Simulation summary

crystal  symmetry  system  theory  remark  result  lab value
La$_{11}$Au$_{12}$Bi$_{16}$Sb  P$\bar{4}$  -  DFT-PBEsol  -  bulk modulus 74 GPa  -
La$_3$Pt$_4$Zn$_7$  Immm  -  DFT-r2SCAN  -  shear modulus 24 GPa; Young's modulus 65 GPa  -
Mg$_2$Pd$_2$Ga  Immm  -  DFT-r2SCAN  -  volume 17 Å³/atom  -
olivine-type MgMnGeO$_4$  -  -  DFT-HSE06  -  net moment 0.0 μB/atom  -
(110)-oriented selenium(IV) fluoride surface  P2$_1$2$_1$2$_1$  -  r2SCAN+rVV10  perhaps lowered by a distortion  surface energy 0.4 J/m2  -
Li4Fe3GaO8  R-3m  -  r2SCAN+U+rVV10  -  largest atomic moment 4.00 μB; magnetisation 0.00 T; lead of parallel spins over the best other order -3 meV per magnetic atom  -
TmBi3Nb12O36  Cm  no spin  r2SCANh  -  density 6.31 g/cm³  -
YIn$_3$S$_6$  R3  -  DFT-r2SCAN  -  shear modulus 26 GPa; Young's modulus 70 GPa  -
CaYNi2Ge2  P-3m1  -  DFT-PBEsol  -  volume 18 Å³/atom  -
ThCu$_4$Au  F$\bar{4}$3m  face: (1 1 0)  DFT-r2SCAN  -  surface energy of the lowest termination of (110) 1.46 J/m²  -
Li$_5$SnP$_3$  C2/c  -  DFT-r2SCAN  -  shear modulus 34 GPa; Young's modulus 81 GPa  -
NaLuTi2O6  Pmn21  -  DFT-r2SCAN  -  energy of formation -3.3 eV/atom  -
(10$\bar{1}$0)-oriented Cs$_2$PtC$_2$ surface  P$\bar{3}$m1  -  DFT-r2SCAN  -  ionization energy 1.4 eV  -
Au$_2$GeTe$_2$Se  Cmc2$_1$  -  r2SCAN+rVV10  -  net moment 0.0 μB/atom  -
HfMn$_6$Ge$_6$  P6/mmm  -  DFT-r2SCAN  -  density 8.59 g/cm³; energy above competing phases 6 meV/atom; cohesive energy 4.03 eV/atom; states at Fermi level 0.25 per eV per atom  -
(101)-oriented InTe$_2$Se surface  P2$_1$/m  -  r2SCAN+rVV10  -  work function 5.0 eV  -
La$_4$Pt$_3$Te  P6$_3$/mmc  -  DFT-r2SCAN  -  density 9.01 g/cm³; energy above competing phases 18 meV/atom; cohesive energy 5.77 eV/atom; states at Fermi level 0.19 per eV per atom  -
LiZn$_2$GaS$_4$  I$\bar{4}$2m  -  DFT-HSE06  -  volume 20 Å³/atom  -
M-yttrium orthoniobate  -  Mn at the Nb position (Mn$_{Nb}$)  the study of a defect in HSE06 (with r2SCAN's lattice and size correction)  -  defect's donor level by HSE06, below the conduction-band bottom 4.54 eV; defect's acceptor level by HSE06, above the valence-band top 2.06 eV; defect's deepest level by HSE06, from the nearer band edge 2.60 eV  -
(102)-oriented InGaBi$_2$ surface  I$\bar{4}$2d  -  RPBE  on (102), C next to Ga, O to Bi and Ga  transition-state energy for splitting CO2 in RPBE 1.78 eV  -
Ag2CdSnSeS3  Cm  -  DFT-HSE06  -  calculated band gap 1.2 eV  -
Hg$_3$In$_2$Se$_6$  R3  -  DFT-HSE06  -  calculated least direct gap 0.96 eV; calculated band gap with spin-orbit coupling 0.83 eV; density 6.57 g/cm³; energy above competing phases 13 meV/atom  -
LiCuVO4  Imma  (001) surface  DFT-r2SCAN  -  ionization energy 6.7 eV  -
Fe$_6$Co  R$\bar{3}$m  -  DFT-r2SCAN  -  elongation of the equilibrium shape 1.011; flatness of the equilibrium shape 1; share of the equilibrium shape on its main form of face 16 %; mean surface energy of the equilibrium shape 2.64 J/m²; formation energy of a 5 nm particle 0.163 eV per atom; sphericity of the equilibrium shape 0.98  -
ScZn$_{11}$Al  C2/m  -  DFT-r2SCAN  -  volume 15 Å³/atom  -
filled beta-manganese Mo$_3$Co$_2$N  -  -  DFT-r2SCAN  -  largest atomic moment 1.65 μB; magnetisation 0.48 T; size of the spin polarisation at Fermi level 53 %; lead of parallel spins over the best other order 24 meV per magnetic atom  -
thortveitite-type Sc2Ge2O7  C2/m  interstitial S  DFT-r2SCAN  with the framework broken  binding energy of one added S atom -2.98 eV  -
LiMgGaF$_6$  P4$_2$nm  -  DFT-HSE06  -  calculated least direct gap 8.82 eV  -
(210)-oriented HfTiN$_2$ surface  P4/mmm  -  r2SCAN+rVV10  -  work function 2.8 eV  -
double perovskite Sr$_2$CaMoO$_6$  -  -  DD-r2SCANH with spin-orbit coupling  -  calculated band gap 4.6 eV  optical gap 2.7 eV (at room temperature, from the onset of optical absorption)
FeTi2O5  Cmcm  -  r2SCAN+U  -  net moment 0.0 μB/atom  -
grumiplucite (Bi$_2$HgS$_4$)  -  -  r2SCAN+rVV10  -  energy of formation -0.4 eV/atom  -